1. boron monophosphide (P6_3/mmc): MS2 V/N 10.1 Å³/atom [experimental value: BP (F-43m): volume 11.77 Å³/atom (diffraction)]
2. AlBN2 (P-4m2), +2% biaxial strain in the (110) plane: optB88-vdW V/N 8.4 Å³/atom
3. rutile tin(IV) oxide, (001) plane strained biaxially by +3%: PET-OMat-S (machine-learned potential) V/N 13.2 Å³/atom [experimental value: unstrained SnO2 (P42/mnm): volume 11.91 Å³/atom (diffraction)]
4. K2BrCl (P4/mmm): DFT-PBE V/N 35.0 Å³/atom